{"compound": "ScAg2Ga", "space_group": "No. 123", "method": "PET-OMAD-S (machine-learned potential)", "lowest optical phonon frequency at Γ (imaginary shown as negative) [cm^-1]": 88.34}
{"compound": "SrAg2Zn2", "space_group": "I4/mmm", "method": "hybrid DFT (HSE06)", "electronic density of states near the Fermi level (within about 0.2 eV) [states/eV per atom]": 0.421}
{"compound": "AlB3N3Sb", "space_group": "No. 8", "method": "DFT (PBEsol)", "electronic density of states near the Fermi level (within about 0.2 eV) [states/eV per atom]": 0.107}
{"compound": "Ag10SiGe", "space_group": "No. 44", "method": "PET-OMat-S (machine-learned potential)", "E_f [eV per atom]": 0.08}
{"compound": "YCuZn4", "space_group": "No. 160", "method": "hybrid DFT (HSE06)", "calculated VBM–CBM gap [eV]": 0.00}
{"compound": "RbCsAg4P2", "space_group": "No. 119", "method": "DFT (PBEsol)", "elastic stiffness coefficient c33 [GPa]": 101.3, "elastic stiffness coefficient c44 [GPa]": 1.30, "maximum zone-centre vibrational frequency of the computational cell [cm^-1]": 420.2, "Poisson's ratio from the Hill-averaged bulk and shear moduli": 0.430}
{"compound": "W", "system": "uniaxial strain ∥ [111]: -0.5%", "method": "EAM (force field)", "mean atomic volume [Å³/atom]": 15.4, "observed": "unstrained W (Im-3m): volume 15.85 Å³/atom (298 K, diffraction)"}
{"compound": "Ba4SeS2Te", "space_group": "No. 47", "system": "uniaxial strain ∥ [001]: +1.5%", "method": "DFT (PBEsol)", "total (electronic + ionic) dielectric constant": 19.0}
{"compound": "Si5C4Ge", "space_group": "No. 119", "method": "AM05", "E_f [eV per atom]": 0.02}
{"compound": "MgZn2F6", "space_group": "No. 162", "method": "DFT (PBEsol)", "lowest optical phonon frequency at Γ (imaginary shown as negative) [cm^-1]": 80.05, "mean clamped-ion dielectric constant": 2.408, "orientationally averaged refractive index in the long-wavelength limit": 1.552, "double refraction (ne − no)": -0.049}
{"compound": "Mo3Co", "space_group": "No. 65", "method": "DFT (PBEsol)", "mean atomic volume [Å³/atom]": 14.0}
{"compound": "BaTeF6", "space_group": "No. 225", "method": "r2SCAN+D3(BJ)", "calculated Eg^dir [eV]": 4.804}